Task: estimate the optB88-vdW result for RbZnCl$_3$ (rubidium zinc chloride) in P6$_3$/mmc, #194.
Answer: bulk elastic modulus 24 GPa

Q: What does DFT (PBEsol) give for Eu$_4$Cl$_5$F$_3$ in P$\bar{4}$3m, #215?
A: The volume per atom is 22.8 Å³/atom.

Q: What does DFT (PBE) give for the (110) facet of periclase (magnesia) (22.5 Å film)?
A: The average nearest-neighbour interatomic distance is 2.096 angstrom, the slab thickness between the outermost nuclei is 20.97 angstrom and the shortest interatomic contact is 2.019 angstrom.

Task: estimate the PBE+D4 result for the (100) facet of intermetallic InAg$_3$ in I4/mmm, #139 (6.3 Å film) (remark: doubtful: it includes the strain energy of another functional's geometry).
Answer: γ$_{surf}$ 1.16 J/m²

Q: What does r2SCAN+D3(BJ)-ATM give for the (11$\bar{2}$0) facet of MgZn$_3$S$_2$Se$_2$ in P3m1, #156 (8.0 Å film)?
A: The E$_{vac}$ − E$_{CBM}$ is 3.42 eV.

Q: What does MACE-MPA-0 (machine-learned potential) give for Ni$_3$Sn$_2$Sb$_2$ (nickel tin antimonide) in C2/m, #12?
A: The bulk elastic modulus is 98 GPa.

When HfC (Fm-3m) is measured, the work function is 3.4 eV.
Q: What does DFT (PBE) give for the (001) facet of NaCl-type hafnium monocarbide (9.2 Å film)?
A: The work function Φ is 3.68 eV.

Task: estimate the DFT (PBEsol) result for La$_2$ReO$_5$ (lanthanum rhenium oxide) in P4/n, #85.
Answer: calculated energy separation between the highest filled and lowest empty states 0.823 eV

Q: What does rev-vdW-DF2 give for HfTaTe$_4$ (hafnium tantalum telluride) in P2/m, #10?
A: The avg. interlayer spacing is 6.743 angstrom.

Task: estimate the DFT (PBEsol) result for the (010) facet of Bi$_3$SbS$_3$Te$_3$ in Cm, #8 (6.3 Å film).
Answer: average nearest-neighbour interatomic distance 2.651 angstrom, slab thickness between the outermost nuclei 5.672 angstrom and shortest interatomic contact 2.378 angstrom

When GaAlO3 (alloy, R-3c) is measured, the band gap is 6.45 eV (film, XPS energy-loss onset).
Q: What does RPBE give for the (100) facet of monoclinic GaAlO$_3$ in C2/m, #12 (17.3 Å film)?
A: The calculated E$_g$^dir is 3.453 eV.

When Sn (phase not stated) is measured, the work function is 4.42 eV (polycrystal, not well substantiated, contact potential difference).
Task: estimate the DFT-LDA result for the (311) facet of Sn (elemental tin) in Fm$\bar{3}$m, #225 (8.6 Å film) (remark: doubtful: the cells may differ in a second way, such as a distortion that only some of them made, so their differences needn't come from the stated change).
Answer: work function Φ 4.14 eV

Task: estimate the DFT (PBEsol) result for the $\mathrm{W_{Hf}}$ defect in HfZr$_3$C$_4$ (hafnium zirconium carbide) in Pm$\bar{3}$m, #221 (1 in 4).
Answer: substitution energy E$_{sub}$ 1.84 eV

Experimentally, AlN (P63mc) has an electron affinity of 1.9 eV.
Task: estimate the DFT (PBEsol) result for the (110) facet of zinc blende aluminium nitride (10.8 Å film).
Answer: E$_{vac}$ − E$_{CBM}$ 3.09 eV

Task: estimate the DFT (PBE) result for the (010) surface of PtNiGe2 in Pmc21 (18.2 Å film).
Answer: γ$_{surf}$ 1.56 J/m²

Q: What does vdW-DF-cx give for Cr substituting for Sn in TiSnSe4 in P3m1 (1 in 4) (remark: doubtful: the moment doesn't fit the electron count, so bands are partly filled on this k-mesh)?
A: The net spin magnetisation per cell is 2.516 μB and the highest spin magnetic moment among all atomic sites is 2.964 μB.